PBEsol predicts that K3NaN4F2 in Cm has a Debye temperature Θ_D from the average sound velocity of 328.6 K.

LDA gives ordered NaBr0.75Cl0.25 in Pm-3m a mean atomic volume of 23.4 Å³/atom.

HSE06 gives AlInScMg in Pmmm a bulk modulus B_0 of 69 GPa.

HSE06 gives ordered Pt5Si0.5Ge0.5 in P-1 a formation enthalpy of -0.30 eV per atom.

PBEsol gives Ga2Ca3O6 in I4/mmm (at a pressure of 6 GPa) a mean atomic volume of 11.7 Å³/atom.

r2SCAN gives La6SbPSe4 in C2/m (at the lattice parameters of La6AsPSe4) (remark: without LO-TO splitting) a highest optical phonon frequency at Γ of 247 cm^-1.

r2SCAN gives ZnAu2MgBa in I-4m2 a formation enthalpy of -0.60 eV per atom.

LDA predicts that Sr2SiN2F2 in P-3m1 (remark: doubtful) has a harmonic mean of the directional hole effective masses of 3.785 m_0.

In the lab, Cs2NaFeCl6 (Fm-3m) shows an optical gap of 2.1 eV (roughly, at room temperature, by optical absorption and photoluminescence, on a single crystal). r2SCAN predicts that Cs2NaFeCl6 double perovskite in Fm-3m (+2.25% shear strain between [001] and [110]) has a calculated band gap of 1.65 eV.

r2SCAN predicts that AlNaH2 in Cmcm has a mean atomic volume of 15.4 Å³/atom.

PBEsol predicts that antiperovskite InMn3N has a formation enthalpy of -0.24 eV per atom.

PBEsol predicts that MgBeSe2 in I-42d (remark: without LO-TO splitting) has a highest optical phonon frequency at Γ of 507 cm^-1.